DFT results

Formula & Symmetry & System & Functional & Remark & top zone-centre optical mode [cm⁻¹] & observed \\
\hline
AgBi3 intermetallic & Pm-3m & - & MACE-MPA-0 (machine-learned potential) & without LO-TO splitting & 46 & - \\
TiRuIrAl intermetallic & P4mm & +3% [001] uniaxial strain, lateral dimensions fixed & PBEsol & without LO-TO splitting & 388 & - \\
Sn5Si3 (tin silicide) & P-43m & - & PBEsol & without LO-TO splitting & 326 & - \\
V3Nb3CN5 & Cm & - & PET-OMAD-S (machine-learned potential) & without LO-TO splitting & 803 & - \\
Hf3ZrO8 (hafnium zirconium oxide) & P-42m & - & PET-MAD-S 1.6+D3(BJ) (machine-learned potential) & without LO-TO splitting & 734 & - \\
Ti3AlN (titanium aluminum nitride) & Pm-3m & uniaxial [110] strain of +1% & LDA & without LO-TO splitting & 695 & - \\
BaSrHf2O6 (barium strontium hafnium oxide) & Fm-3m & - & MACE-MPA-0+D3(BJ) (machine-learned potential) & without LO-TO splitting & 815 & - \\
tetragonal PbTiO3 & P4mm & at 10 GPa & PBEsol & doubtful; without LO-TO splitting & 594 & PbTiO3 (tetragonal, P4mm) at ambient pressure: highest zone-centre phonon 794 cm⁻¹ (single crystal, A1(LO3) mode, Raman) \\
Sc2AlN3 (scandium aluminum nitride) & I-4m2 & - & PBE & without LO-TO splitting & 684 & - \\
HfZrCr3N5 (hafnium zirconium chromium nitride) & Imm2 & - & PET-OMat-S (machine-learned potential) & without LO-TO splitting & 609 & - \\
Mg2SnGeO6 & R3 & - & MACE-MPA-0 (machine-learned potential) & without LO-TO splitting & 677 & - \\
ScInN2 & P4/mmm & - & PBE+D3(BJ)-ATM & without LO-TO splitting & 509 & - \\
TlBiS2 (thallium bismuth sulfide) & R-3m & -3.6% [11-20] uniaxial strain, lateral dimensions fixed & PBEsol & without LO-TO splitting & 247 & - \\
Ta2Nb2VN5 (tantalum niobium vanadium nitride) & C2/m & - & PET-OMAD-S (machine-learned potential) & without LO-TO splitting & 652 & - \\
Al2AsBi & R3m & - & PBEsol & without LO-TO splitting & 343 & - \\
zinc-blende ZnSe & - & - & MACE-MPA-0 (machine-learned potential) & without LO-TO splitting & 191 & highest zone-centre phonon 205 cm⁻¹ (zinc blende, powder, 300 K, Raman scattering) \\
Cu2AlBC2 & P-6m2 & - & MACE-MPA-0 (machine-learned potential) & without LO-TO splitting & 967 & - \\
B2 NiAl & Pm-3m & -0.8% uniaxial strain along [001] & EAM (force field) & without LO-TO splitting & 324 & - \\
Li6O2ClBr & P4/mmm & +2.4% uniaxial strain along [001] & MACE-MPA-0 (machine-learned potential) & without LO-TO splitting & 514 & - \\
Ga5Sb4Bi & I-4m2 & - & PBE & without LO-TO splitting & 211 & - \\
ZrTiN2 & P-6m2 & +1.5% biaxial strain in the (0001) plane & PET-MAD-S 1.6 (machine-learned potential) & without LO-TO splitting & 663 & - \\
ScLuO3 (scandium lutetium oxide) & R32 & - & MACE-MPA-0+D3(BJ) (machine-learned potential) & without LO-TO splitting & 616 & - \\
HfSiGe2 & Pm & - & PET-OMat-S (machine-learned potential) & doubtful; without LO-TO splitting & 345 & - \\
wurtzite HgS & P63mc & on the lattice of CdS & PBE & without LO-TO splitting & 285 & unstrained HgS (cinnabar, P3121): highest zone-centre phonon 347.6 cm⁻¹ (powder, Raman spectroscopy) \\